{"formula": "rutile GeO2", "sg": "P4_2/mnm, #136", "xc": "GW (G0W0 from PBE)", "calculated E_gap [eV]": 4.05, "lab value": "band gap = 4.68 eV (rutile)"}
{"formula": "PbSSeSn", "case": "2D sheet, in-plane strain: -0.75%, biaxial", "xc": "PW91", "remark": "doubtful", "electron affinity (EA) [eV]": 3.33}
{"formula": "orthorhombic B2CTa3", "sg": "Amm2, #38", "xc": "optB88-vdW", "volume [Å³ per atom]": 12.2}
{"formula": "ZnHg4S5", "sg": "I-4m2", "xc": "DFT-r2SCAN", "calculated E_gap [eV]": 0.16}
{"formula": "tetragonal CuIrNi2", "sg": "P4/mmm, #123", "xc": "optB88-vdW", "remark": "doubtful: it includes the strain energy of another functional's geometry", "relative energy vs. Pmmm ordering [meV per atom]": 65.95}
{"formula": "monoclinic C6Ta2W3Zr", "sg": "Cm, #8", "xc": "DFT-PBE", "volume [Å³ per atom]": 11.1}
{"formula": "monoclinic InN3Sc2", "sg": "C2/m, #12", "case": "+3.6% shear, axes [010] and [001]", "xc": "DFT-HSE06", "calculated E_gap [eV]": 2.55}
{"formula": "trigonal BaO9Sr2Ti3", "sg": "P-3m1, #164", "xc": "rigid-ion Morse (force field)", "arithmetic mean of the Voigt and Reuss shear moduli [GPa]": 92.46, "isotropic Young's modulus in the Voigt–Reuss–Hill (VRH) scheme [GPa]": 234.1, "elastic stiffness c11 [GPa]": 313.5, "elastic stiffness c12 [GPa]": 104.8, "elastic stiffness c13 [GPa]": 81.65, "elastic stiffness c33 [GPa]": 334.9}
{"formula": "tetragonal AgLaNb2O7", "sg": "I-4m2, #119", "case": "external pressure of 2.5 GPa", "xc": "HSE06+D3(BJ)-ATM", "calculated direct band gap [eV]": 2.169}
{"formula": "Zr3Mo3C2N4", "sg": "P-3m1", "xc": "PET-MAD-S 1.6 (machine-learned potential)", "elastic stiffness c44 [GPa]": 127.7, "Poisson's ratio (Hill)": 0.282, "longitudinal acoustic velocity (polycrystalline average) [km s⁻¹]": 7.481, "polycrystalline transverse sound velocity [km s⁻¹]": 4.125, "Debye temperature (elastic) [K]": 603.0}
{"formula": "hexagonal CSi", "sg": "P6_3/mmc, #194", "case": "-2% uniaxial deformation along [11-20]", "xc": "non-SCC DFTB (tight binding)", "remark": "without LO-TO splitting", "highest-frequency Γ mode without LO–TO splitting [cm⁻¹]": 945, "lab value": "unstrained CSi (3-layer polytype, F-43m): highest zone-centre phonon = 795 cm⁻¹ (Raman)"}
{"formula": "La2ScInO6", "sg": "P21/c", "xc": "MACE-MPA-0 (machine-learned potential)", "E_f [eV/atom]": -3.19}